Calculations on RbCdClBr2 [P21/m] with r2SCAN yield a static dielectric constant of 8. Calculations on Sn3PbGe4Si4 [P1] with WC yield a density of states within about 0.4 eV of the Fermi level of 0.079 states/eV per atom. Calculations on RbLiZnF6 [P312] with LDA+U (remark: doubtful: a missing or small moment may come from starting with too little spin, or none) yield a density of states within about 0.2 eV of the Fermi level of 1.511 states/eV per atom. With PET-OMat-S (machine-learned potential), we obtain for CoGe2 [Cmce] a volume of 15 Å³ per atom. With PBEsol+DMFT, we obtain for CoIrPt4 [C2/m] a calculated band gap of 0.0 eV. With LAK, we obtain for MgTiRhGa [F-43m] an electron effective mass of 1.57 electron masses. Calculations on Ga2AlNSb2 [P3m1] with LAK yield a density of states within about 0.2 eV of the Fermi level of 0.160 states/eV per atom. With PET-OMAD-S (machine-learned potential), we obtain for B5N4Sb [I-4] a bulk modulus of 218 GPa. Calculations on PbVO2H [P4/mmm] with SevenNet-l3i5 (machine-learned potential) (remark: not the ground state; doubtful: it relaxed to a cell whose proportions differ from the given one's by over 8%; without LO-TO splitting) yield a highest zone-center phonon of 894 cm⁻¹. Calculations on HfAgIn [P63/mmc] (same cell size and shape as HfPdIn) with HISS yield a calculated band gap of 0.0 eV. With PBEsol, we obtain for Zr2HfN [Immm] (same cell size and shape as Zr2TiN) an electron-phonon coupling constant λ of 0.423 and an electrons' mean free path at 300 K of 4.735 nm. Calculations on LaAu2AgGa2 [P-3m1] with MACE-MPA-0 (machine-learned potential) yield a volume of 21 Å³ per atom. Calculations on HfTi2Zr6Ag3 [Cmmm] with PET-MAD-S 1.6 (machine-learned potential) (remark: doubtful: it relaxed to a cell whose proportions differ from the given one's by over 8%) yield a shear modulus (Hill average) of 27.21 GPa, a Young's modulus (Hill average) of 74.42 GPa, a highest zone-centre vibration of the computed cell of 195.0 cm⁻¹, an energy of mixing from HfZr2Ag and TiZr2Ag in the P4/mmm structure of 9.326 meV/atom, a Poisson's ratio (Hill average) of 0.367 and a longitudinal speed of sound in a polycrystal of 4.127 km/s. With r2SCAN+D3(BJ)-ATM, we obtain for Al4CO4 [Cmc21] (-0.5% (001) biaxial strain) an energy relative to the unstrained cell of 0.501 meV/atom and a mean in-plane stress, positive in tension of -1.307 GPa. Calculations on MnCo2Al [Fm-3m] with AM05 yield a magnetic moment of 1.0 μB per atom. In the lab, MnCo2Al (Fm-3m) shows a saturation moment per atom of 0.99 μB (polycrystal, 5 K, SQUID magnetometry). With PBEsol, we obtain for TiGaB [P-6m2] (-0.5% (0001) biaxial strain) a strain normal to the (0001) plane of 0.305 %. Calculations on RuNi4Al5 [P4/mmm] with MACE-MPA-0 (machine-learned potential) yield a lowest optical phonon at the zone centre (negative if imaginary) of 85.05 cm⁻¹. Calculations on ordered In0.2Ga0.8As [Imm2] with PET-OMat-S (machine-learned potential) yield an elastic Debye temperature of 288.9 K. Calculations on InGa3Al4P8 [R3m] with LDA (remark: doubtful: it includes the strain energy of another functional's geometry) yield a formation energy of -0.5 eV per atom. With r2SCAN, we obtain for Na2In4ICl5 [C2/m] a volume of 30 Å³ per atom. Calculations on ordered MgS0.5Te0.5 [P3m1] (+2.25% (0001) biaxial strain, out-of-plane dimension fixed) with r2SCAN yield a lowest optical phonon at the zone centre (negative if imaginary) of 70.57 cm⁻¹. Calculations on Sr6Bi3IBr2 [C2/m] with PBEsol (remark: doubtful) yield a mean electronic relative permittivity of 7.787 and a long-wavelength refractive index (mean over directions) of 2.791. With mBEEF, we obtain for InGaAl2N4 [I-42m] (+2.4% biaxial strain in the (001) plane) a volume of 12 Å³ per atom. Calculations on RbKLiP [P63mc] with HSE06 yield a calculated band gap of 0.8 eV. Calculations on Sr6Ag3AlSn2 [C2] with PBEsol yield a calculated band gap of 0.0 eV. With RPA@r2SCAN, we obtain for KScO2 [R3m] a formation energy of -3.0 eV per atom. Calculations on Lu2In2S [R-3m] with r2SCAN yield a formation energy of -1.0 eV per atom. With HSE06, we obtain for InGa4P4Sb [R3m] (+2.25% shear strain between [11-20] and [1-100]) a calculated smallest direct gap of 0.489 eV, an energy relative to the unstrained cell of 1.797 meV/atom and a shear stress of 1.113 GPa. With GFN1-xTB (tight binding), we obtain for ordered GaAs0.5P0.5 [Cmmm] a volume of 24 Å³ per atom. Calculations on CN [Pnnm] (uniaxial strain ∥ [010]: -1%) with MACE-MPA-0+D3(BJ) (machine-learned potential) (remark: without LO-TO splitting) yield a highest zone-center phonon of 1176 cm⁻¹. Experimentally, unstrained CN (Pbca) has a highest zone-centre phonon of 2340 cm⁻¹ (20 K, Raman spectroscopy). With r2SCAN+rVV10, we obtain for HfCoGa5 [P4/mmm] a formation energy of -0.4 eV per atom. Calculations on CaCd2Zn2Te5 [R3m] (uniaxial strain ∥ [0001]: -1.5%) with HSE06 yield a calculated smallest direct gap of 1.597 eV, an energy relative to the unstrained cell of 1.405 meV/atom and a uniaxial stress, positive in tension of -0.866 GPa.